First-principles data

| Compound | Symmetry | System | Method | Remark | Result | experiment |
|---|---|---|---|---|---|---|
| tetragonal Sr₂HfNiO₆ | P4/mmm | ordered P4/mmm structure with 33% unlike-atom pairs | PBEsol | - | electronic density of states near the Fermi level (within about 0.4 eV) 0.817 states/eV per atom; near-EF spin polarization -23.58 %; max. atomic spin moment ms 0.338 μ_B | - |
| orthorhombic Mg₄NiRhPd₂Sb₄ | I222 | - | HSE06 | - | electronic density of states near the Fermi level (within about 0.4 eV) 0.369 states/eV per atom | - |
| cubic TaTcIrAl | F4̄3m | - | r2SCAN | - | electronic density of states near the Fermi level (within about 0.4 eV) 0.040 states/eV per atom | - |
| Ni6CoSi7 | P4/mmm | - | r2SCAN | - | electronic density of states near the Fermi level (within about 0.4 eV) 0.342 states/eV per atom | - |
| monoclinic Sc₆Zn₆SnPb₂ | C2/m | under 6 GPa pressure | r2SCAN | - | electronic density of states near the Fermi level (within about 0.4 eV) 0.667 states/eV per atom | - |
| orthorhombic C₂HgN₂Te₂ | Cmce | - | mBEEF | - | electronic density of states near the Fermi level (within about 0.4 eV) 0.354 states/eV per atom | - |
| InSnBi | Pnma | +1% biaxial strain in the (010) plane | r2SCAN | - | electronic density of states near the Fermi level (within about 0.4 eV) 0.523 states/eV per atom | - |
| tetragonal ErPtSb | P4₂/mmc | - | rMS-RPBEl | - | electronic density of states near the Fermi level (within about 0.4 eV) 1.677 states/eV per atom; near-EF spin polarization -75.62 %; max. atomic spin moment ms 2.630 μ_B | - |
| Cd6S2SeTe3 | C2/m | - | PBEsol | - | electronic density of states near the Fermi level (within about 0.4 eV) 0.265 states/eV per atom | - |
| tetragonal Fe₇Pt₂Ni₅ | P4/mmm | - | AM05 | - | electronic density of states near the Fermi level (within about 0.4 eV) 0.823 states/eV per atom; near-EF spin polarization -43.54 %; max. atomic spin moment ms 2.634 μ_B | - |
| trigonal Sn₅SSe₅Te₄ | P3m1 | - | TM | - | electronic density of states near the Fermi level (within about 0.4 eV) 0.268 states/eV per atom | - |
| tetragonal YCo₂Si₂ | I4/mmm | - | PBEsol+SOC | - | electronic density of states near the Fermi level (within about 0.4 eV) 0.616 states/eV per atom | - |
| cubic Y₄Ir₇Pb₆ | Im3̄m | [001] axis strained uniaxially by +1% | OFR2 | - | electronic density of states near the Fermi level (within about 0.4 eV) 0.412 states/eV per atom | - |
| LaMn7O12 | Im-3 | at 2 GPa | PBEsol | - | electronic density of states near the Fermi level (within about 0.4 eV) 0.470 states/eV per atom; near-EF spin polarization -25.87 %; max. atomic spin moment ms 3.750 μ_B | LaMn7O12 (monoclinic quadruple perovskite I2/m, C2/m) at ambient pressure: ordered moment = 3.86 μB (for Mn, 1.5 K, neutron powder diffraction) |
| rhombohedral Fe₆C₃N₂ | R3̄m | under 2 GPa pressure | r2SCAN | - | electronic density of states near the Fermi level (within about 0.4 eV) 0.792 states/eV per atom | - |
| trigonal W₂V₂S₅Te₃ | P3m1 | fixed W₂Mo₂S₅Te₃ cell | HLE17 | - | electronic density of states near the Fermi level (within about 0.4 eV) 0.270 states/eV per atom; near-EF spin polarization 44.37 %; max. atomic spin moment ms 1.888 μ_B | - |
| monoclinic MgAgZn₂Se₄ | C2 | - | PBEsol | - | electronic density of states near the Fermi level (within about 0.4 eV) 0.558 states/eV per atom; energy per atom referenced to the I4̄2m atomic arrangement -0.806 meV per atom | - |
| orthorhombic Sc₂Ni₂Ge₃ | Cmcm | -1.5% (001) biaxial strain, out-of-plane dimension fixed | HSE06 | - | electronic density of states near the Fermi level (within about 0.4 eV) 0.326 states/eV per atom | - |
| orthorhombic Mo₄Co₂NiAg | Pmm2 | - | HSE06 | - | electronic density of states near the Fermi level (within about 0.4 eV) 0.592 states/eV per atom | - |
| EuGaPb | P63/mmc | - | PBEsol | doubtful | electronic density of states near the Fermi level (within about 0.4 eV) 1.910 states/eV per atom | - |
| monoclinic La₃Y₃P₂As₄ | C2 | [010] axis strained uniaxially by +3% | v2-sregTM | - | electronic density of states near the Fermi level (within about 0.4 eV) 0.118 states/eV per atom | - |
| monoclinic Sc₂Ge₂Te₇ | C2/m | - | PBEsol | - | electronic density of states near the Fermi level (within about 0.4 eV) 0.445 states/eV per atom | - |
| hexagonal KBaMo₆Te₆ | P6̄ | - | r²SCAN+SOC | - | electronic density of states near the Fermi level (within about 0.4 eV) 0.278 states/eV per atom | - |
| orthorhombic AgAuAl | Cmmm | - | r2SCAN | - | electronic density of states near the Fermi level (within about 0.4 eV) 0.229 states/eV per atom; energy per atom referenced to the Fmm2 atomic arrangement 19.18 meV per atom | - |
| NpNi2Ge2 | P4/mmm | +1.5% uniaxial strain along [001] | PBEsol+SOC | doubtful: the result may owe much to the strain of another method's geometry | electronic density of states near the Fermi level (within about 0.4 eV) 1.582 states/eV per atom | - |
| tetragonal LaAg₂AlPb | I4₁/amd | - | PBEsol | - | electronic density of states near the Fermi level (within about 0.4 eV) 0.400 states/eV per atom | - |
| SrPd4O8 | R-3m | -3% biaxial strain in the (0001) plane | r2SCAN | doubtful: the average over energy may be far from the value at the Fermi level itself, and can even change the other way | electronic density of states near the Fermi level (within about 0.4 eV) 0.832 states/eV per atom | - |
| orthorhombic TiIrSi | Pnma | [001] axis strained uniaxially by -1% | MGGAC | - | electronic density of states near the Fermi level (within about 0.4 eV) 0.589 states/eV per atom | - |
| cubic Co₂AlSi | Fm3̄m | ferromagnetic (110) sheets with alternating magnetization | r2SCAN | - | electronic density of states near the Fermi level (within about 0.4 eV) 0.619 states/eV per atom; max. atomic spin moment ms 0.551 μ_B; ΔE vs. the FM-initialized calculation 133.3 meV per Co atom | - |
| orthorhombic Y₆Ir₃CoNi₂Zn₃ | Imm2 | -2.25% [001] uniaxial strain, lateral dimensions fixed | r2SCAN | - | electronic density of states near the Fermi level (within about 0.4 eV) 0.620 states/eV per atom | - |
| ZrTaMo2S8 | Pmm2 | - | HSE06 | - | electronic density of states near the Fermi level (within about 0.4 eV) 0.270 states/eV per atom | - |
| orthorhombic Ti₄Mn₂Rh₄Au₂Al₃Ga | Fmm2 | [010] axis strained uniaxially by +1.5% | HSE06 | - | electronic density of states near the Fermi level (within about 0.4 eV) 0.258 states/eV per atom | - |